First-principles data

PBEsol+DMFT predicts that antimony substituting for arsenic (Sb_As) in LaRhAsO (P4/nmm, #129) (1 of 8 replaced) has a largest persistent d-electron local moment in the paramagnet of 0.147 μ_B and a max. d-shell μ_inst of 1.215 μ_B.

v2-sregTM predicts that the (100) surface plane of intermetallic TiTaMo4 (Cmmm, #65) (slab thickness = 6.7 Å) has a work function Φ of 4.68 eV.

PBEsol gives the (110) surface of Ti2InAl (P4/mmm) (4.1 Å film) a work function Φ of 4.10 eV.

N12 predicts that silver substituting for cadmium (Ag_Cd) in ordered Cd0.2Zn0.8Se0.2Te0.8 (Cm, #8) (1 of 5 replaced) has a calculated largest gap near E_F of 1.039 eV and a calculated electronic gap between occupied and empty levels of 0.000 eV.

HSE06 predicts that RbSn2Br5 (Fmmm) has a calculated largest gap near E_F of 3.176 eV and a calculated electronic gap between occupied and empty levels of 3.176 eV. Measurements on RbSn2Br5 (I4/mcm) find an optical gap of 3.2 eV (powder, optical spectroscopy).

rVV10 gives sulfur substituting for tellurium (S_Te) (next to 3 Sb) in BiSb2Te3 (P-3m1, #164) (1 of 24 replaced) a substitution energy of -0.15 eV.

Hartree-Fock gives triclinic La2W2O9 a calculated largest gap near E_F of 12.86 eV and a calculated electronic gap between occupied and empty levels of 12.86 eV.

r2SCAN gives Cd2Zn4S3Se3 (Pmm2, #25) an a-axis length of 3.998 Å, a unit-cell parameter b of 4.013 Å and a c of 17.19 Å.

PBEsol gives the (11-20) surface of BaRh2Zn (R-3m) (11.1 Å film) a surface formation energy of 1.21 J/m².

r2SCAN+SOC predicts that tin substituting for silicon (Sn_Si) (site 5 of 8) in GeSi4C2 (Cm, #8) (1 of 24 replaced) has a DOS within ~0.4 eV of E_F of 0.180 states/eV per atom.

MACE-MPA-0 (machine-learned potential) predicts that LaInZnTe3 (P21/m) has a compression modulus of 15 GPa.

r2SCAN+SOC predicts that a neutral zirconium-on-tantalum antisite defect (Zr_Ta) in intermetallic Zr2TaRh (P4/mmm, #123) (32 atoms per supercell, pure elements as reference) (remark: doubtful: it includes the strain energy of another functional's geometry) has a ΔE_f of 0.00 eV.

r2SCAN gives the (10-11) surface plane of zirconium gallium nitride Zr10Ga6N (P-31m, #162) (slab thickness = 8.7 Å) a work function Φ of 3.46 eV.

r2SCAN gives intermetallic PtNi4Cu4 (I4/mmm, #139) a min. optical phonon freq. at Γ (imag. as negative) of 126.9 1/cm.

PBEsol gives magnesium substituting for lithium (Mg_Li) in lithium iridium lead oxide LiIrPb2O6 (R3, #146) (1 of 4 replaced) a DOS within ~0.4 eV of E_F of 0.410 states/eV per atom.

r2SCAN predicts that a neutral niobium vacancy defect (Vac_Nb) (site 3 of 5) in ordered Ta0.125Nb0.875As0.125P0.875 (P2, #3) (32 atoms per supercell, pure elements as reference) has a ΔE_f of 4.45 eV.

LDA gives the (110) surface plane of intermetallic AgCu7 (P4/mmm, #123) (slab thickness = 3.7 Å) (remark: doubtful: it includes the strain energy of another functional's geometry) a surface formation energy of 2.12 J/m².

AM05 gives CuAl2O4 spinel (remark: doubtful: it includes the strain energy of another functional's geometry) a ΔE_f of -2.18 eV/atom. When it is measured, the formation enthalpy is -1824 kJ/mol (powder, DSC of the reaction with CO).

r2SCAN gives W substituting for Ga in zinc-blende GaAs (F-43m) (1 in 16) a substitution energy of 3.63 eV.

r2SCAN+D3(BJ) gives Lu2SnCl2 (P-3m1) a ΔE_f of -1.62 eV/atom.

SevenNet-l3i5 (machine-learned potential) predicts that the (100) surface plane of hafnium tantalum carbide HfTaC2 (P4/nmm, #129) (slab thickness = 9.6 Å) has a surface formation energy of 2.82 J/m².

r2SCAN gives the neutral carbon interstitial (C_i) in intermetallic Ti2AlSn (P4/mmm, #123) (simulation box of 32 atoms) a maximum displacement of a host atom from its unrelaxed position of 0.061 Å.

HSE06 gives a neutral Mg vacancy in K2MgSnTe4 (I-42m) (32-atom cell) a calculated largest gap near E_F of 0.931 eV and a largest local spin magnetic moment μ_spin of 0.323 μ_B.

r2SCAN+SOC predicts that strontium substituting for tungsten (Sr_W) in intermetallic WAl12 (Im-3, #204) (1 of 4 replaced) has a DOS within ~0.4 eV of E_F of 0.352 states/eV per atom.

HSE06 predicts that a neutral germanium-on-arsenic antisite defect (Ge_As) in La2Ni2GeAs (P-6m2, #187) (24 atoms per supercell, pure elements as reference) (remark: doubtful: it includes the strain energy of another functional's geometry) has a ΔE_f of 1.50 eV.

HSE06 predicts that germanium substituting for lead (Ge_Pb) (site 1 of 3) in ordered PbSnSe0.75Te1.25 (Cm, #8) (1 of 8 replaced) has a calculated largest gap near E_F of 0.776 eV and a calculated electronic gap between occupied and empty levels of 0.776 eV.

PBEsol gives ZrNb2CN2 (P-3m1, #164) a DOS within ~0.4 eV of E_F of 0.374 states/eV per atom.

HSE06 gives a (110)-oriented film of niobium palladium arsenide Nb5Pd4As4 (~7 Å thick) a calculated energy gap of 0.00 eV.

HISS predicts that indium substituting for yttrium (In_Y) in double perovskite Ba2YSbO6 (Fm-3m, #225) (1 of 4 replaced) has a calculated largest gap near E_F of 5.849 eV and a calculated electronic gap between occupied and empty levels of 5.849 eV.

LDA predicts that the (001) surface plane of intermetallic TiCoGa2 (Cmcm, #63) (slab thickness = 12.3 Å) has a work function Φ of 4.57 eV.

PBEsol predicts that a neutral boron vacancy defect (Vac_B) in CsBC4N4 (C2/c, #15) (40 atoms per supercell, pure elements as reference) has a ΔE_f of 3.73 eV.

rVV10 predicts that the iron rhodium selenide FeRhSe2 (P-4m2, #115) has an average volume per atom of 20.0 Å³/atom.